Lu2Pt in No. 62, (010)-oriented surface, film 9.2 angstroms in thickness by HSEsol => work function Φ 3.22 eV
V3Cr3Ge2 in No. 155 by PBEsol (remark: without LO-TO splitting) => highest Γ-point phonon frequency 322 cm⁻¹
ordered PtS0.5Se0.75Te0.75, two-dimensional (2D) nanosheet by r2SCAN+D3(BJ) (remark: doubtful) => CBM depth below vacuum 4.13 eV
FrInO2 in I-42d, (110) surface, 15.7 Å film by HSE06 => calculated Eg 2.78 eV
MgCd2SSe2 in Imm2 by vdW-DF (remark: doubtful) => directionally averaged hole effective mass (harmonic mean) 0.367 m0
Th2N2Se in No. 164, (11-20)-oriented surface, film 8.0 angstroms in thickness by HSE06 => nearest-neighbor distance averaged over all atoms 2.415 angstrom, height difference between the highest and lowest nuclei in the film 6.296 angstrom, shortest nearest-neighbor distance 2.222 angstrom
TaMn in No. 221, (110)-oriented surface, film 12.8 angstroms in thickness by r2SCAN+rVV10 => work function Φ 4.86 eV
Na3AlAs2 in No. 72, P-on-As substitution, 1 out of 16 by r2SCAN+rVV10 => calculated max. energy gap near EF 1.458 eV, calculated energy gap between occupied and unoccupied states 1.458 eV
At2Br in C2, sheet, 4 layers by r2SCAN+rVV10 => ionization potential (IP) 6.15 eV
Ti2Co, (001)-oriented slab, approximately 10 Å thick, {100} in cubic notation by MS-PBEl => density of electronic states g(E) within roughly 0.2 eV on either side of the Fermi level 1.204 states/eV per atom, spin polarisation of the electronic states near the Fermi level 58.94 %, maximum local spin moment 1.002 Bohr magnetons
LaAu2Ag2 in No. 139, (100)-oriented surface, film 6.0 angstroms in thickness by EV93 => density of electronic states g(E) within roughly 0.2 eV on either side of the Fermi level 0.519 states/eV per atom
Zr12C6AsP2Se3 in No. 189 by r2SCAN => density of electronic states g(E) within roughly 0.4 eV on either side of the Fermi level 0.344 states/eV per atom, ΔH_mix relative to Zr4C2PSe (P-6m2) and Zr4C2AsSe (P-6m2) 1.985 meV atom⁻¹
PbFAt, two-dimensional (2D) nanosheet by PBEsol => CBM depth below vacuum 4.22 eV
gamma-silicon nitride by r2SCAN+SOC => calculated max. energy gap near EF 4.023 eV, calculated energy gap between occupied and unoccupied states 4.023 eV; vs measured: band gap = 4.8 eV (cubic spinel, powder, soft X-ray absorption and emission spectroscopy)
In7AlP4As4 in Pm by PET-MAD-S 1.6 (machine-learned potential) => arithmetic mean of the Voigt and Reuss shear moduli 28.61 GPa, VRH-averaged elastic modulus E 74.33 GPa, ν_VRH 0.299, empirically predicted hardness HV 4.319 GPa
Bi3SbAsSe2 in No. 2 by OFR2 => density of electronic states g(E) within roughly 0.4 eV on either side of the Fermi level 0.317 states/eV per atom
ordered In0.8Ga0.2P in No. 82 by GW (G0W0 from PBEsol) => calculated Eg 1.39 eV; vs measured: In0.8Ga0.2P (alloy, F-43m): band gap = 1.54 eV (single crystal, 300 K, direct, absorption)
W2RuIr4Cu in P3m1 by HSE06 (remark: doubtful: it includes the strain energy of another functional's geometry) => enthalpy of formation -0.08 eV per atom
hexagonal perovskite Ba5Nb4O15, Sn-on-Nb substitution (6-fold site), 1 out of 4 by HSE06 => calculated max. energy gap near EF 4.420 eV, calculated energy gap between occupied and unoccupied states 0.000 eV, total spin magnetic moment of the cell 1 Bohr magnetons, maximum local spin moment 0.202 Bohr magnetons; vs measured: undoped Ba5Nb4O15 (P-3m1): band gap = 3.59 eV (powder, UV-vis diffuse reflectance)
TaWMo2N4 in C2, neutral N interstitial, 24-atom cell by SOGGA => density of electronic states g(E) within roughly 0.4 eV on either side of the Fermi level 0.399 states/eV per atom
HfTa4Nb5 in P4/mmm by r2SCAN+SOC => density of electronic states g(E) within roughly 0.2 eV on either side of the Fermi level 1.400 states/eV per atom
Pd3CuIn2 in P4/mmm by mBEEF => density of electronic states g(E) within roughly 0.2 eV on either side of the Fermi level 0.373 states/eV per atom
Sc3Ru2Ir in No. 164, (10-10)-oriented surface, film 11.7 angstroms in thickness by MS-PBEl (remark: doubtful: it includes the strain energy of another functional's geometry) => specific surface energy 2.26 J/m2
CsMnF4 in No. 85, Ni-on-Mn substitution, 1 out of 4 by r2SCAN+rVV10 => total spin magnetic moment of the cell 13 Bohr magnetons, maximum local spin moment 3.322 Bohr magnetons
stannite CuZn2InS4, (100)-oriented surface, film 8.1 angstroms in thickness by PBEsol => specific surface energy 1.00 J/m2
Zn4Sn2SiGeN8 in Pm by PET-OMAD-S (machine-learned potential) => atomic volume 12.0 Å³ per atom
VCrMnGe in No. 216 by PBEsol (remark: doubtful) => lowest optical-branch frequency at the BZ center (negative for an imaginary mode) 207.9 cm⁻¹
NbMo2Pt in No. 40, (110)-oriented surface, film 4.1 angstroms in thickness by HSE06 => work function Φ 4.33 eV
SnPo in F-43m, (110) surface, 5.1 Å film by HSE06 => calculated smallest direct gap 1.603 eV
Fe3PtPdNi3 in No. 99, Cu-on-Pd substitution, 1 out of 4 by PBEsol => density of electronic states g(E) within roughly 0.4 eV on either side of the Fermi level 1.024 states/eV per atom, spin polarisation of the electronic states near the Fermi level -40.77 %, total spin magnetic moment of the cell 42.77 Bohr magnetons, maximum local spin moment 2.869 Bohr magnetons
ZrPtSSe3 in No. 8, two-dimensional (2D) nanosheet, 1-layer-thick film by LDA+SOC => calculated smallest direct gap 0.726 eV
Ni6Cu7Al in No. 38 by PET-OMat-S (machine-learned potential) => bulk modulus K 167 GPa